Simulation summary

Formula, Space group, Theory, Energy of Mn²⁺'s emission [eV]
Mg3HgS2Br4, "C2/m, No. 12", "a hybrid's calculation of manganese's light (HSE06 ΔSCF on r2SCAN+U's structure, scaled to measurement)", 1.64
SrLaMg2O3F3, "Pmc2_1, No. 26", "a hybrid's calculation of manganese's light (HSE06 ΔSCF on r2SCAN+U's structure, scaled to measurement)", 1.78